DFT results

Hf2PtS6 (P-3m1), I substituting for S (site 3 of 3), 1 in 24 | r2SCAN+D3(BJ) | a-axis length: 3.597 angstrom | c-axis lattice parameter: 17.32 angstrom | average distance from the dopant site to its 3 nearest neighbors: 2.926 angstrom | volume change per atom: 2.114 %
BaO5RhSr2 (Immm, No. 71), (010) surface plane, 8.9 Å slab | r2SCAN+D3(BJ)-ATM | density of states within about 0.2 eV of the Fermi energy: 0.148 states/eV per atom | electron spin polarization in an energy window around E_F: -95.30 % | maximum local spin moment: 0.705 μB
SrAl2As2 (R-3m), Ge substituting for Al, 1 in 14 | optB88-vdW (remark: doubtful) | net spin magnetisation per cell: 0.003 μB | maximum local spin moment: 0.000 μB
Ag5MgPd6 (C2/m, No. 12), neutral vacancy on the Ag sublattice (site 1 of 3), 36-atom simulation cell | EV93 | density of states within about 0.4 eV of the Fermi energy: 0.479 states/eV per atom
Al4In3N8Sc (C2, No. 5), neutral vacancy on the In sublattice (site 1 of 2), 32-site supercell, all Δμ = 0 relative to the elemental phases | HSE06 hybrid DFT (remark: doubtful: the cell, or its vacuum, may be too small for this result) | E_f: 5.3 eV
Hf2S6Ti, neutral vacancy on the S sublattice in a sheet, 36-atom simulation cell | HISS | ionization potential: 7.0 eV
BaHfN2 (P4/nmm), Ti substituting for Hf, 1 in 8 | DFT (PBEsol) | theoretical max. energy gap near E_F: 0.998 eV | theoretical occupied-unoccupied gap: 0.998 eV; vs experiment: undoped BaHfN2 (P4/nmm): band gap 2.17 eV (polycrystal, optical absorption edge)
YRh2GaSi (P4/nmm), neutral Ga interstitial, 30-atom cell, from the pure elements | MACE-MPA-0 (machine-learned potential) | E_f: 2.3 eV
InIr2Sc4 (R-3m, No. 166), neutral vacancy on the In sublattice, 49-atom simulation cell | r2SCAN meta-GGA | average outward displacement of the defect's nearest neighbors: -0.073 angstrom | maximum host-atom displacement: 0.362 angstrom
AlBaGeZn2 (I4mm, No. 107) | DFT (PBEsol) (remark: without LO-TO splitting) | top zone-centre optical mode: 277 1/cm
GaIn3Pt2 (Pn-3m, No. 224) | DFT (PBEsol) | mixing enthalpy with respect to Fm-3m PtIn2 and Fm-3m PtGa2: 38.49 meV atom⁻¹
AlCo2Fe (Fm-3m, No. 225), substitutional Cu impurity at the Fe site, 1-in-8 replacement | PBEsol+DMFT | largest persistent d-electron local moment in the paramagnet: 2.562 μB | max. d-shell μ_inst: 2.776 μB